DFT results

According to r2SCAN+D3(BJ)-ATM, GaVO4 (space group Cmcm) (remark: doubtful) has a mean electron effective mass of 3.41 m_e.
At the r2SCAN meta-GGA level, CaYAgTe₃ (space group #63) shows a hole mass (harmonic mean over directions) of 0.412 m_e.
At the r2SCAN meta-GGA level, ordered Mg₀.₅Zn₀.₅S (space group #26) shows a volume of 21 Å³/atom.
According to vdW-DF-cx, ordered Mg₀.₆Zn₀.₄Se (space group #119) has a mean electron effective mass of 0.15 m_e.
According to PET-OMAD-S+D3(BJ) (machine-learned potential), PCl₃ (space group #2) (remark: without LO-TO splitting) has a highest zone-center phonon frequency of 486 cm-1.
At the DFT (PBEsol) level, ZrS₂ (space group #12) shows a volume of 22 Å³/atom.
According to SevenNet-0 (machine-learned potential), Pd₃LiAg₂O₆ (space group #10) has a volume of 13 Å³/atom.
According to SOGGA, YFe₂Ga₂C (space group #123) (+3% biaxial strain in the (001) plane) has a lowest optical phonon at the zone centre (negative if imaginary) of 134.2 cm⁻¹.
According to HSE03+SOC, ordered Ba₀.₅Ca₀.₅ (space group #164) has a volume of 54 Å³/atom.
At the HSE12s level, Ta₅In₃ (space group #65) shows a density of states within about 0.2 eV of the Fermi level of 0.438 states/eV per atom.
At the DFT-LDA level, Ta₃NbV₂N₆ (space group #174) shows a density of states within about 0.4 eV of the Fermi level of 0.241 states/eV per atom.
According to r2SCAN meta-GGA, NaLi₂TaSSe₃ (space group #8) has a volume of 34 Å³/atom.
At the r2SCAN meta-GGA level, K2NiF4-type Ba₂ZrO₄ (-4.5% biaxial strain in the (001) plane) shows an energy relative to the unstrained cell of 60.31 meV/atom and a mean in-plane stress, positive in tension of -13.98 GPa.
At the r2SCAN+rVV10 level, SnTe (space group #62) (-1% biaxial strain in the (100) plane) shows a volume of 32 Å³/atom. Experiment gives unstrained SnTe (Fm-3m) a volume of 31.11 Å³/atom (diffraction).
At the AM05 level, Hf3NbCN3 (space group Pmmm) shows a density of states within about 0.2 eV of the Fermi level of 0.305 states/eV per atom.
According to DFT (PBEsol), Fr2RbBiH6 (space group Fm-3m) has a formation energy of 0.0 eV/atom.
At the SevenNet-l3i5 (machine-learned potential) level, Hf₄N₂AsSb (space group #187) (remark: doubtful: it relaxed to a cell whose proportions differ from the given one's by over 8%) shows a formation energy of -1.2 eV/atom.
According to HSE06 hybrid DFT, NbTa₂Mo₃ (space group #38) has a volume of 17 Å³/atom.
According to r2SCAN+D3(BJ), BS (space group #164) has a lowest optical phonon at the zone centre (negative if imaginary) of 210.9 cm⁻¹, a mean lattice thermal conductivity at 300 K of 153.0 W/(m K), a lattice thermal conductivity across the c axis at 300 K of 226.3 W/(m K) and a mean lattice thermal conductivity at 300 K with a single isotope of each element of 169.4 W/(m K).
At the SevenNet-l3i5 (machine-learned potential) level, Na3HgF6 (space group R3) (remark: without LO-TO splitting) shows a highest zone-center phonon frequency of 433 cm-1.
At the DFT-LDA level, MoAs (space group P63/mmc) shows a volume of 16 Å³/atom.
At the DFT-LDA level, ordered In₀.₅Al₀.₅P (space group #156) (-1.5% uniaxial strain along [0001]) shows a volume of 22 Å³/atom.
At the PET-OMat-S (machine-learned potential) level, WV₂TaC₄ (space group #160) shows a bulk modulus of 291 GPa.
According to PET-OMat-S (machine-learned potential), Y₂AlSi₃ (space group #44) has a formation energy of -0.6 eV/atom.